* (0001)-oriented trigonal tellurium surface, 15.9 Å film: DFT (LDA) E$_{vac}$ − E$_{F}$ 4.90 eV; vs expt.: Te (hexagonal, P3121): work function = 4.95 eV
* calcite-type vanadium borate: DFT-PBE V/N 9.1 Å3/atom; vs expt.: volume = 8.64 Å³/atom (diffraction)
* TiSnSe$_{4}$ [P$\bar{3}$m1], neutral V$_\text{Ti}$, 24-atom cell, from the pure elements: revTPSS (remark: doubtful: it includes the strain energy of another functional's geometry) E$_{f}$ 5.05 eV
* In$_{5}$GaSe$_{6}$ [Cm], nanosheet, 2 layers: PBE+D3(BJ) cleavage energy 0.31 J m⁻²